Computed values

Compound; Symmetry; Case; Theory; Remark; Result; observed
AlBN2; P3m1; (11-20) slab, 5.7 Å thick layer; PBEsol; -; ionisation energy 5.13 eV; -
MnPdGe; P-62m; -; r²SCAN; -; net magnetization 1.21 Bohr magnetons per atom; saturation moment per atom = 1.167 μB (powder, 6 K, saturation magnetization)
L12 LuGa3; -; Lu_Ga[0], gallium-rich, 32 atoms/cell; r²SCAN; doubtful; energy of formation 2.64 eV; -
C11b Cr2Al; I4/mmm; (100) slab, 7.3 Å thick layer; PBEsol; doubtful; "average distance from each atom to its closest neighbor 2.351 Å; slab thickness between the outermost nuclei 6.175 Å; shortest interatomic distance 2.180 Å"; -
ferroelectric LiTaO3; R3c; -; r²SCAN; -; static relative permittivity 37.7; static permittivity = 43 (300 K, at 1 MHz)
AlVC2; P63mc; (10-10) slab, 8.6 Å thick layer; LDA; -; ionisation energy 5.44 eV; -
GaNbS2Se2; Pm; V_Ga[0], periodic cell with 24 atoms; optB88-vdW; -; "total spin moment per cell 0.998 μB; highest spin magnetic moment among all atomic sites 0.277 μB"; -
LiGaS2; I-42d; -; optB88-vdW; -; theoretical bandgap 2.82 eV; LiGaS2 (Pna21): band gap = 4.15 eV
GaAl2B3As6; Cm; -; rev-vdW-DF2; doubtful: it includes the strain energy of another functional's geometry; formation enthalpy -0.04 eV/atom; -
orthorhombic tridymite (SiO2); C2221; (110) slab, 4.4 Å thick layer; r²SCAN; -; theoretical bandgap 6.21 eV; bulk SiO2 (phase not stated): band gap = 9.0 eV (300 K)
YNbO4; P2/c; (001) slab, 8.0 Å thick layer; PBE0@PBE; -; ionisation energy 8.79 eV; -
CrPI; R3m; freestanding sheet, 4-layer; rev-vdW-DF2; -; net magnetization 0.67 Bohr magnetons per atom; -